First-principles data

## Ta2Nb2AsP3 [Pmm2, No. 25], +2.4% strain along the [100] axis, no transverse cell relaxation
r2SCAN results
strain energy: 9.560 meV/atom
longitudinal stress in uniaxial tension (+) or compression (−): 7.834 GPa

## Ge3Sn [P-6m2, No. 187]
PBE results
remark: without LO-TO splitting
highest phonon wavenumber at q = 0 (without LO–TO splitting): 263 cm^-1

## C14 NbFe2, -1.5% (0001) biaxial strain
LDA results
remark: doubtful
magnetization M: 0.14 μB/atom

## willemite-II silicon nitride, at a pressure of 10 GPa
PBE results
cell volume per atom: 9.4 A^3/atom
measured: Si3N4 (P63/m) at ambient pressure: volume = 10.40 Å³/atom (295 K, diffraction)

## WMoN2 [Cc], +0.5% biaxial strain in the (010) plane
TPSS results
DOS near EF (about ±0.4 eV): 0.349 states/eV per atom

## CaF2 [P4/mmm]
PBEsol results
lowest optical-branch frequency at the BZ center (negative for an imaginary mode): 29.33 cm^-1
orientationally averaged electronic relative permittivity εr,∞: 2.369
polarization-averaged long-wavelength refractive index: 1.539
optical anisotropy Δn (ne − no): 0.055
measured: CaF2 (Fm-3m): electronic permittivity = 2.06, refractive index = 1.434 (average index), size of the birefringence = 0.0025 (evaporated film, from columnar microstructure, optic axis normal to film)

## V2Cu2Al3Ge5 (vanadium copper aluminum germanide) [Cmcm, No. 63]
PBE results
formation energy from the elements: -0.06 eV per atom

## Fe2P-type barium chloride, under uniaxial strain of -2% in the [0001] direction
CHGNet 0.3.0 (machine-learned potential) results
strain energy: 0.820 meV/atom
longitudinal stress in uniaxial tension (+) or compression (−): -0.432 GPa

## zinc-blende BP [F-43m]
HSE06@PBE results
calculated direct band gap: 4.320 eV
measured: BP (F-43m): smallest direct gap = 4.25 eV (film, photo- and electroreflectance)

## FeNiB2 (iron nickel boride) [I-4m2, No. 119]
SCAN results
DOS near EF (about ±0.2 eV): 0.447 states/eV per atom
electron spin polarization in an energy window around EF: 12.54 %
largest on-site spin moment: 1.628 μB

## VS2 [P63mc], on the lattice of SnS2
HSE06 results
magnetization M: 0.33 μB/atom

## Ta3Ge4Si2 [C222, No. 21], +2% strain along the [001] axis, no transverse cell relaxation
r2SCAN results
DOS near EF (about ±0.2 eV): 0.372 states/eV per atom
longitudinal stress in uniaxial tension (+) or compression (−): 8.280 GPa

## Sm2Fe4NiB4 (samarium iron nickel boride) [C2/m, No. 12]
PBE results
formation energy from the elements: -0.34 eV per atom

## Hf3ZrO8 [Amm2], +1.8% shear strain between [010] and [100]
PBE results
strain energy: 1.936 meV/atom
shear stress: 2.997 GPa

## zinc(II) oxide (ZnO), freestanding sheet
PBEsol results
electron affinity (EA): 3.70 eV

## Mg2Sn2GeO8 [C2/m, No. 12]
rigid-ion Morse (force field) results
remark: without LO-TO splitting
highest phonon wavenumber at q = 0 (without LO–TO splitting): 811 cm^-1

## copper(II) selenate (CuSeO4) [Cmcm, No. 63], under uniaxial strain of -0.75% in the [100] direction
PBEsol results
lattice constant a: 5.454 Å
cell parameter along the b axis: 8.067 Å
unit-cell parameter c: 6.499 Å
crystal density: 4.797 g/cc
average nearest-neighbor distance ⟨dNN⟩: 1.721 Å
minimum first-shell distance around O: 1.660 Å

## MnFePtNi intermetallic [P4mm, No. 99]
MACE-MPA-0 (machine-learned potential) results
bulk modulus B0: 178 GPa

## Ta2TiC3 [P-3m1]
PBE results
ρλ along the c-axis: 8.688 10⁻¹⁶ Ω m²

## BaSrZr2O6 (barium strontium zirconium oxide) [Fm-3m, No. 225]
TPSS results
cell volume per atom: 14.7 A^3/atom

## NBT (NaBiTi2O6) [P4mm, No. 99]
r2SCAN results
remark: doubtful: it relaxed to a cell whose proportions differ from the given one's by over 8%
formation energy from the elements: -2.67 eV per atom

## AgCoAsCl [R3m]
PBEsol results
hole eff. mass (directional harmonic avg.): 4.088 m₀

## cuprous sulfide (Cu2S) [Pn-3m, No. 224]
PBEsol results
lattice constant a: 4.872 Å
crystal density: 4.572 g/cc
average nearest-neighbor distance ⟨dNN⟩: 2.109 Å
measured: Cu2S (III, chalcocite, orthorhombic, P21/c): density = 5.792 g/cm³ (298 K, natural mineral)

## wurtzite SiGe, +2.4% (10-10) biaxial strain
PW91 results
strain energy: 13.36 meV/atom
direction-averaged in-plane stress σip (positive for tension): 3.918 GPa